DFT results

Compound; Symmetry; Theory; Cell volume per atom [Å3/atom]; expt.
Li2BaPt2; I4/mmm; r²SCAN; 20.8; -
orthorhombic ZrNF; Pmmn; HSE06+D3; 12.4; -
cubic Y₂NiCu intermetallic; Pm3̄m; r²SCAN; 19.9; -
tetragonal actinium palladium germanide (AcPd₂Ge₂); I4/mmm; r²SCAN; 20.5; -
rhombohedral scandium tungsten oxide (Sc₆WO₁₂); R3̄; HSE; 11.3; volume = 11.64 Å³/atom (diffraction)
tetragonal lithium silver iodide (LiAgI₂); I4₁/amd; r2SCAN+rVV10; 27.6; -
alpha-NaNH₂; -; r²SCAN; 11.2; volume = 11.79 Å³/atom (diffraction)
Fe15Ge13; R-3m; r²SCAN; 14.3; -
tetragonal YCu₄Al₈ intermetallic; I4/mmm; r²SCAN; 15.0; -
trigonal PtPo₂; P3̄m1; r2SCAN+rVV10; 27.6; -
rhombohedral Ba₂RhIr₃ intermetallic; R3̄m; r²SCAN; 20.3; -
tetragonal Pr₂Co₂Si₂I; P4̄m2; r²SCAN; 23.1; -
TlBi(PO4)2; I-4; r2SCAN+rVV10; 11.2; -
orthorhombic lanthanum indium nitride (La₅InN₄); Cmmm; GGA-PBE; 21.7; -
NaGaO2; R-3m; GGA-PBEsol; 10.3; NaGaO2 (Pna21): volume = 13.12 Å³/atom (diffraction)
monoclinic lithium lead fluoride (LiPb₂F₅); C2/m; r²SCAN; 15.1; -